Within r2SCAN meta-GGA, β-silicon nitride is found to have a volumetric mass density of 3.20 g/cc, an energy relative to competing phases of -498 meV atom⁻¹ and a crystal binding energy relative to isolated atoms of 6.01 eV per atom. As measured, it has a density of 3170 kg/m³, or 3.17 g/cm³ (β). As measured, Si3N4 (α, P31c) has a cohesive energy of 3993.2 kJ/mol. Within r2SCAN meta-GGA, In8Ge7O24(CO4) (space group Cm) is found to have a net magnetization of 0.00 μB/atom. Within r2SCAN meta-GGA, NaTa3N4 (space group P-3m1) is found to have a volumetric mass density of 11.55 g/cc, an energy relative to competing phases of 176 meV atom⁻¹, a crystal binding energy relative to isolated atoms of 6.57 eV per atom and a total DOS at the Fermi energy of 0.04 per eV per atom. BiMg2O2(AsO4) (space group Pnma) was studied in HSE06 hybrid DFT, where its computed band gap equals 4.80 eV. aluminum antimonate (AlSbO4) (space group I41md) was studied in HSE06 hybrid DFT, where its cell volume per atom equals 10.2 Å³ per atom. Within r2SCAN meta-GGA, a (100) slab of copper vanadium selenide (Cu3VSe4) (space group P-43m) is found to have a surface energy per unit area of 0.49 J m⁻². Within r2SCAN meta-GGA, Li4Ho5Ni4Ge6 (space group P4/mbm) is found to have a cell volume per atom of 17.4 Å³ per atom. Within r2SCAN meta-GGA, Li18CaMg2Hf6Zr6N24 (space group C2/m) is found to have an enthalpy of formation of -1.40 eV per atom. Cs2BaSrSi2Te6 (space group C2) was studied in the study of doping limits (r²SCAN, against HSE06's band edges), where its VBM-referenced Fermi energy at the hole-doping limit equals 1.05 eV, its n-type Fermi-level limit below EC equals 1.00 eV and its min(n-type doping limit below CBM, p-type doping limit above VBM) equals 1.00 eV. Within the study of a defect (r²SCAN, against HSE06's band edges, with one trapped carrier's self-interaction removed), La-site Ca (Ca_La) in La2GaAlO6 (space group R-3) is found to have a defect formation energy at mid-gap under the most favorable growth conditions of -0.44 eV. chalcopyrite BeSnP2 was studied in HSE06 hybrid DFT, where its computed band gap equals 1.64 eV. Within r2SCAN meta-GGA, a (102)-oriented CaPt2Al2 surface (space group I4/mmm) is found to have a surface energy per unit area of 1.29 J m⁻². Within r2SCAN meta-GGA, lithium cobalt oxide (LiCoO2) (space group Fd-3m) is found to have a bulk elastic modulus of 175 GPa. As measured, LiCoO2 (layered rhombohedral (O3), R-3m) has a bulk modulus of 141 GPa (powder, 300 K, high-pressure synchrotron XRD). CsLa8Zn4Si3AsO9 (space group P21/m) was studied in HSE06 hybrid DFT, where its computed band gap equals 0.47 eV. ZrBi2 (space group Pnnm) was studied in r²SCAN+rVV10, where its computed band gap equals 0.00 eV. Hf3TeSe (space group P4/mmm) was studied in r²SCAN+rVV10, where its volumetric mass density equals 10.83 g/cc, its energy relative to competing phases equals 32 meV atom⁻¹, its crystal binding energy relative to isolated atoms equals 5.94 eV per atom and its total DOS at the Fermi energy equals 0.33 per eV per atom.